Computed values

rigid-ion Morse (force field) gives zirconium oxide (#137) (remark: doubtful) a volume per atom of 11.0 Å³/atom. Experiment gives it a volume of 11.13 Å³/atom (diffraction).